Crystal; Space group; System; Theory; Result; measured
SnCd3Se4; No. 139; -3% biaxial strain in the (001) plane; DFT-r2SCAN; "lattice constant a 5.609 Å; lattice constant c 11.73 Å; density 6.948 g/cm³; mean distance to the nearest neighbour 2.805 Å; shortest distance from Cd to its first shell of neighbours 2.804 Å; longest distance from Cd to its first shell of neighbours 2.932 Å"; -
In3GaSe4; No. 160; -1% biaxial strain in the (0001) plane; HSE06+D3; "lattice constant a 3.914 Å; lattice constant c 52.04 Å; density 5.268 g/cm³; mean distance to the nearest neighbour 2.588 Å; shortest distance from In to its first shell of neighbours 2.613 Å; longest distance from In to its first shell of neighbours 2.785 Å"; -
Ni3Sn-type Mn3Sn; -; at 2 GPa; DFT-r2SCAN; "lattice constant a 5.698 Å; lattice constant c 4.562 Å; density 7.341 g/cm³; mean distance to the nearest neighbour 2.803 Å"; Mn3Sn (hexagonal DO19, P63/mmc) at ambient pressure: a = 5.66, c = 4.53 Å
COTe; No. 160; at 2 GPa; HSE06+D3; "lattice constant a 6.354 Å; lattice constant c 6.084 Å; density 3.644 g/cm³; mean distance to the nearest neighbour 1.411 Å; shortest distance from O to its first shell of neighbours 1.157 Å; longest distance from O to its first shell of neighbours 1.157 Å"; -
La2PdCuO6; No. 148; +3% biaxial strain in the (0001) plane; DFT-r2SCAN; "lattice constant a 5.821 Å; lattice constant c 12.85 Å; density 7.184 g/cm³; mean distance to the nearest neighbour 2.122 Å; shortest distance from Cu to its first shell of neighbours 2.041 Å; longest distance from Cu to its first shell of neighbours 2.041 Å"; -
Sn4S3Te; Amm2; +1.6% biaxial strain in the (100) plane; DFT-r2SCAN; "lattice constant a 4.119 Å; lattice constant b 12.16 Å; lattice constant c 8.889 Å; density 5.208 g/cm³; mean distance to the nearest neighbour 2.780 Å; shortest distance from S to its first shell of neighbours 2.707 Å"; -
CdAg3; No. 221; -; DFT-r2SCAN; "lattice constant a 4.160 Å; density 10.05 g/cm³; mean distance to the nearest neighbour 2.942 Å; shortest distance from Ag to another atom 2.942 Å"; -
Ti2VNi3; No. 166; -2% uniaxial strain along [1-100]; DFT-r2SCAN; "lattice constant a 4.756 Å; lattice constant c 11.60 Å; density 6.991 g/cm³; mean distance to the nearest neighbour 2.494 Å; shortest distance from Ni to its first shell of neighbours 2.372 Å; longest distance from Ni to its first shell of neighbours 2.422 Å"; -
La2Mn2O5; No. 55; -; DFT-r2SCAN; "lattice constant a 5.422 Å; lattice constant b 10.76 Å; lattice constant c 3.963 Å; density 6.716 g/cm³; mean distance to the nearest neighbour 2.083 Å; shortest distance from O to its first shell of neighbours 1.961 Å"; -
C4H5NO4S; No. 2; -1% biaxial strain in the (100) plane; r2SCAN+D3(BJ); "lattice constant a 6.266 Å; lattice constant b 7.314 Å; lattice constant c 7.544 Å; density 1.851 g/cm³; mean distance to the nearest neighbour 1.205 Å; shortest distance from H to its first shell of neighbours 1.050 Å"; C4H5NO4S (P-1): a = 6.331, b = 7.472, c = 7.715 Å (150 K, X-ray diffraction, on the paper's own axes)
Pb4HgTe5; I4/mmm; -2% biaxial strain in the (001) plane; DFT-r2SCAN; "lattice constant a 4.492 Å; lattice constant c 32.49 Å; density 8.446 g/cm³; mean distance to the nearest neighbour 3.176 Å; shortest distance from Pb to its first shell of neighbours 3.176 Å; longest distance from Pb to its first shell of neighbours 3.310 Å"; -
La2C2As4ClF; Pm; -; DFT-r2SCAN; "lattice constant a 6.201 Å; lattice constant b 5.021 Å; lattice constant c 8.091 Å; density 4.334 g/cm³; mean distance to the nearest neighbour 2.113 Å; β of the conventional cell 93.90 °"; -